First-principles data

Calculations on a NaCl-type americium phosphide(110) slab (6.0 Å thick film) with HLE17 yield a workfunction of 4.12 eV.

As measured, AgAlO2 (β, cristobalite type) has a band gap of 2.95 eV. Calculations on 2H-silver aluminate with DFT (r2SCAN) yield a calculated largest Eg near the Fermi energy of 1.900 eV and a calculated E_LUMO − E_HOMO of 1.900 eV.

Calculations on a Co2MoSi3(11-20) slab (space group #160) (5.7 Å thick film) with HSEsol yield an E_vac − E_VBM of 4.82 eV.

With DFT (r2SCAN), we obtain for a BeAg2I4(101) slab (space group #121) (16.7 Å thick film) an E_vac − E_VBM of 6.32 eV.

Calculations on the point defect V_S (q = 0) (6-fold site) in LaScNiS3 (space group #11) (24 atoms per supercell, pure elements as reference) with DFT-PBEsol yield a formation energy E_f of 4.15 eV.

Calculations on the point defect Br_Cl in Sr2HFCl2 (space group #115) (1 out of 16) with r2SCAN+SOC yield an energy of substitution of 0.54 eV.

With hybrid DFT (HSE06), we obtain for the point defect Ta_Hf in HfRu3C (space group #221) (1 out of 8) (remark: doubtful: it includes the strain energy of another functional's geometry) an energy of substitution of 1.24 eV.

Calculations on a neutral Br vacancy (2-fold site) in KBr3 (space group R-3m) (32-atom cell) with DFT (LDA) (remark: doubtful: the moment doesn't fit the electron count, so bands are partly filled on this k-mesh) yield a cell spin magnetic moment of 0.871 μ_B and a largest on-site spin moment of 0.273 μ_B.

With TM, we obtain for Zr3Ti3GaBi2 (space group #189) a DOS within ~0.4 eV of EF of 0.546 states/eV per atom.

With r2SCAN+SOC, we obtain for a CaPtGa2(010) slab (space group #63) (5.0 Å thick film) a calculated bandgap of 0.00 eV.

As measured, NiSi (Pnma) has a volume of 12.09 Å³/atom (diffraction). With r2SCAN+rVV10, we obtain for nickel monosilicide (space group #12) a volume of 11.9 Å3/atom.

With SevenNet-l3i5 (machine-learned potential), we obtain for the point defect Au_V (q = 0) in Ti5VAu2 (space group #115) (32 atoms per supercell, pure elements as reference) a formation energy E_f of -0.73 eV.

With r2SCAN+rVV10, we obtain for LaCoPdP2 (space group #129) a volume of 16.1 Å3/atom.

Calculations on IrF4 (space group Fdd2) with PET-OMat-S (machine-learned potential) yield a volume of 13.8 Å3/atom.

Calculations on the point defect V_Mn (q = 0) (next to 8 Ti) in Ti2NbMn3 (space group #123) (24 atoms per supercell, pure elements as reference) with MACE-MPA-0 (machine-learned potential) yield a formation energy E_f of 1.98 eV.

With WC, we obtain for the (010) surface of AgSn5 (space group Cmmm) (14.7 Å film) (remark: doubtful) a DOS within ~0.2 eV of EF of 0.458 states/eV per atom.

With DFT (LDA), we obtain for the point defect V_O (q = 0) in YCu6O8 (space group #225) (60-site supercell) a DOS within ~0.4 eV of EF of 0.450 states/eV per atom.

Calculations on the point defect Sb_S (site 4 of 4) in MgCd5S6 (space group #146) (4.17% Sb doping) with hybrid DFT (HSE06) yield a cell spin magnetic moment of 1 μ_B and a largest on-site spin moment of 0.324 μ_B.

Calculations on a Cs2AuBr7(100) slab (space group #139) (8.0 Å thick film) with DFT-PBEsol yield a calculated bandgap of 1.34 eV.

With HISS, we obtain for the (11-20) surface of CsNaPH (space group P3m1) (20.3 Å film) a conduction band minimum below the vacuum level of 1.61 eV.

With rVV10, we obtain for Ba2Cu2O3 (space group #12) an electron band mass of 0.88 m0.

With DFT-PBEsol, we obtain for ordered Ti4Al1.5Ga1.5 (space group #12) a longitudinal sound speed in the polycrystalline material of 7.130 km/s, a transverse sound velocity vt of the polycrystalline aggregate of 4.429 km/s and a Debye temperature from elastic wave velocities of 582.7 K.

Calculations on an orthorhombic strontium stannate(001) slab (space group #62) (5.7 Å thick film) with hybrid DFT (HSE06) yield a surface energy of 1.07 J/m^2.

With DFT (r2SCAN), we obtain for substitutional vanadium on the molybdenum site (site 6 of 7) in Ti3Mo13 (space group #38) (1 out of 26) a DOS within ~0.4 eV of EF of 0.639 states/eV per atom.